AgCuIn in No. 107
functional: DFT (PBEsol)
cell volume per atom: 16 Å^3/atom

ordered AlAs0.5Sb0.5 in No. 8, +1.6% isotropic strain within the (100) plane
functional: PET-OMat-S (machine-learned potential)
cell volume per atom: 27 Å^3/atom

TaSiGe2 in P3m1
functional: DFT (PBE)
cell volume per atom: 23 Å^3/atom

PbMnO4 in No. 14
functional: PBE+U
cell volume per atom: 15 Å^3/atom

MgHg2O3 in No. 36
functional: DFT (PBE)
cell volume per atom: 16 Å^3/atom

L10 NiPt in No. 123
functional: CHGNet 0.3.0 (machine-learned potential)
cell volume per atom: 13 Å^3/atom

TaWCo4 in F-43m, spins ferromagnetic
functional: DFT (PBE)
cell volume per atom: 12 Å^3/atom

hexagonal LiI
functional: MACE-MPA-0 (machine-learned potential)
cell volume per atom: 34 Å^3/atom
experimental value: LiI (Fm-3m): volume 27.00 Å³/atom (diffraction)

GaP in No. 205
functional: GFN1-xTB (tight binding)
cell volume per atom: 21 Å^3/atom
experimental value: GaP (F-43m): volume 20.24 Å³/atom (diffraction)

CaPbTi2O6 in P4/mmm
functional: DFT (PBE)
cell volume per atom: 12 Å^3/atom

VPbS2 in P63/mmc, -1% biaxial strain in the (11-20) plane
functional: DFT (PBEsol)
cell volume per atom: 19 Å^3/atom

ordered HfW0.5Mo0.5Si4 in No. 35
functional: PET-OMAD-S (machine-learned potential)
cell volume per atom: 15 Å^3/atom